{"formula": "CoMnB₂", "sg": "#31", "xc": "SevenNet-l3i5 (machine-learned potential)", "lowest optical phonon at the zone centre (negative if imaginary) [cm⁻¹]": 173.4}
{"formula": "kagome LuMn6Sn6", "sg": "P6/mmm", "case": "no spin", "xc": "GGA-PBE", "lattice constant a [Å]": 5.334, "lattice constant c [Å]": 8.875, "density [g/cm³]": 9.241, "mean distance to the nearest neighbour [Å]": 2.719, "measured": "LuMn6Sn6 (P6/mmm): a = 5.508, c = 8.989 Å (powder X-ray diffraction)"}
{"formula": "ordered Ga₀.₇₅Al₀.₂₅As", "sg": "#156", "case": "+1.2% uniaxial strain along [0001]", "xc": "PBE0", "calculated smallest direct gap [eV]": 1.961, "measured": "Ga0.75Al0.25As (alloy, F-43m): band gap 1.81 eV (film, 300 K, direct, reflectivity)"}
{"formula": "NiCo₃Si₈", "sg": "#12", "case": "+1% uniaxial strain along [100]", "xc": "GFN1-xTB (tight binding)", "energy relative to the unstrained cell [meV/atom]": 0.569, "uniaxial stress, positive in tension [GPa]": 1.287}